Simulation summary

Compound & Symmetry & Functional & Average volume per atom [Å^3/atom] & experiment \\
\hline
Mn₃Co₂RhAs₃ & Amm2, orthorhombic & r²SCAN & 13.8 & - \\
LaCuSe₂ & P3m1, trigonal & r²SCAN+rVV10 & 25.2 & LaCuSe2 (P21/c): volume = 23.06 Å³/atom (diffraction) \\
quadruple perovskite CeCu₃Fe₄O₁₂ & Im3̄, cubic & r²SCAN+U & 10.1 & - \\
ScRu₃Al₂ & Cmmm, orthorhombic & r²SCAN & 14.3 & - \\